[GGA-PBEsol] wurtzite ZnTe, under uniaxial strain of -1% in the [112̄0] direction: calculated smallest direct gap = 1.279 eV [experiment: ZnTe (P63mc): band gap 2.3 eV (nanostructure, micro-photoluminescence of single nanowires at room temperature)]
[HSE06 hybrid DFT] rhombohedral ZnInPTe (#160), at the lattice parameters of ZnInPSe: calculated smallest direct gap = 1.746 eV
[MN12-SX] orthorhombic Ba₂ZnBi₂ (#72): calculated smallest direct gap = 0.910 eV
[HSE06 hybrid DFT] monoclinic CdZn₄Se₃Te₂ (#8), under biaxial strain of +1.6% in the (001) plane, other dimensions fixed: calculated smallest direct gap = 1.565 eV, energy relative to the unstrained cell = 4.898 meV/atom, mean in-plane stress, positive in tension = 1.789 GPa